[r²SCAN] ScPd6Pb2 (space group P-62m): calculated E_gap = 0.00 eV
[HSE06] Li2CsAsI6 (space group R-3): calculated E_gap = 3.38 eV
[evGW0@r2SCAN] ZrPtS4 (space group P2/m), +1% uniaxial strain along [001], other dimensions held: calculated E_gap = 1.74 eV
[r²SCAN] La2OSeF2 (space group R-3m), at 12 GPa: calculated E_gap = 3.31 eV
[HSE06] K4NiPdSe4 (space group C2/m): calculated E_gap = 1.71 eV
[r2SCAN0] C15H10O2 (space group P-1), at 1.5 GPa: calculated E_gap = 3.08 eV
[GGA-PBEsol] TiCrNb16 (space group C2/m): calculated E_gap = 0.00 eV
[evGW0@r2SCAN] Ca3Ga2O6 (space group I4/mmm) (remark: doubtful: the differences between the cells may be largely numerical noise or rounding): calculated E_gap = 3.65 eV
[LDA] IrSnSe4 (space group P2/m): calculated E_gap = 0.00 eV
[HSE06] Ta2Pt2Se5Te3 (space group P3m1): calculated E_gap = 0.00 eV
[PBEsol+D3(BJ)] Mg2HgZnS4 (space group Cm), -1.5% biaxial strain in the (010) plane: calculated E_gap = 1.63 eV
[N12] Sc2InS (space group R3m), +2.25% shear strain between [0001] and [1-100]: calculated E_gap = 0.00 eV
[GGA-PBEsol] Sr2Fe3O5 (space group Cmmm), spins ferromagnetic: calculated E_gap = 0.00 eV
[HSE06] SrZrTeO6 (space group P312): calculated E_gap = 4.64 eV
[HSE06+D3] tetradymite-type Sb2SeTe2, +5.4% shear strain between [1-100] and [0001]: calculated E_gap = 0.26 eV [experiment: unstrained Sb2SeTe2 (R-3m): band gap 0.34 eV (296 K, optical transmission)]
[r²SCAN] dizirconium carbide (Zr2C) (space group P-3m1): calculated E_gap = 0.00 eV
[HSE06] titanium(IV) oxide-B, +2.25% shear strain between [001] and [010]: calculated E_gap = 4.44 eV [experiment: TiO2 (TiO2 (B), C2/m): band gap 3.0 eV (n-type)]
[HSE06+D3] C5H3BrN2Se2 (space group P1), at 4 GPa: calculated E_gap = 2.90 eV
[HSE06] Hf2Zr2CrN5 (space group Immm), spins ferromagnetic: calculated E_gap = 0.00 eV
[ωB97X] KAuPSe3 (space group C2/m): calculated E_gap = 6.53 eV [experiment: band gap 1.93 eV (powder, 295 K, diffuse reflectance absorption edge)]
[GGA-PBEsol] Ti2VMo2 (space group R-3m), at 6 GPa: calculated E_gap = 0.00 eV
[rev-vdW-DF2] Hf3AuN (space group Pm-3m), +1% biaxial strain in the (110) plane: calculated E_gap = 0.00 eV
[HSE06] Rb2VF4 (space group I4/mmm), spins 120° spiral: calculated E_gap = 3.16 eV
[GGA-PBEsol] U2CoS5 (space group C2/c), +1.5% biaxial strain in the (001) plane: calculated E_gap = 0.00 eV
[CAM-B3LYP] X2-yttrium oxyorthosilicate, +1% biaxial strain in the (010) plane: calculated E_gap = 9.62 eV [experiment: unstrained Y2SiO5 (C2/c): optical gap 6.69 eV (8 K)]
[LDA] ScAl3S4F4 (space group P3m1): calculated E_gap = 3.13 eV
[HSEsol] Ta5WRu6 (space group Immm): calculated E_gap = 0.00 eV
[TASK] MgHg5Se6 (space group R32): calculated E_gap = 0.34 eV
[MN12-SX] C6H6N2OSe2 (space group P21): calculated E_gap = 2.01 eV
[HSE06+D3] C12H10Cl2ZnN2O4 (space group P-1), +1.5% uniaxial strain along [100]: calculated E_gap = 3.73 eV
[r²SCAN] Ni3Co (space group P63/mmc), +1.2% biaxial strain in the (0001) plane: calculated E_gap = 0.00 eV
[HSE06] Mn2IrZn2PtAl2 (space group P-4m2): calculated E_gap = 0.00 eV